Simulation summary

formula, symmetry, case, method, formation energy [eV per atom], expt.
tetragonal La2AlO4, I4/mmm, -, r²SCAN, -3.39, -
alpha-Zn3(PO4)2, -, -, r²SCAN, -2.13, "Zn3(PO4)2 (phase not stated): formation enthalpy = -2892 kJ/mol, or -2.306 eV/atom (298 K)"
GaSiO2, P1, -, r²SCAN, -2.20, -
rhombohedral Pa2GeTe, R-3m, -, r2SCAN+rVV10, -0.67, -
rhombohedral Sr3SnO4, R3m, -, r²SCAN, -2.59, -
Rb2GeF6, I-42m, -, r²SCAN, -2.58, -
trigonal CuPtS2, P-3m1, no spin, r2SCAN+rVV10, -0.10, -
alpha-CsHF2, I4/mcm, -, r²SCAN, -2.41, "formation enthalpy = -923.9 kJ/mol (298.15 K, evaluated thermochemical table)"
monoclinic LaCr3, P21/m, -, r²SCAN, 0.10, -
triclinic Zr2AgSi, P-1, -, r²SCAN, -0.59, -
orthorhombic Li2IrTeSe5, P212121, -, r²SCAN, -0.58, -
rhombohedral Ca3ScAlSb4, R3c, -, r²SCAN, -0.99, -
tetragonal Hf2Nb2Fe4Ge3Si4, I4/mmm, -, r²SCAN, -0.49, -
monoclinic Ta2MoO7, P21/c, -, r2SCAN+U+rVV10, -2.83, -
monoclinic InRuO3, C2/c, -, r²SCAN, -1.28, -
SrMgSi2F12, P-3, -, r²SCAN, -3.69, -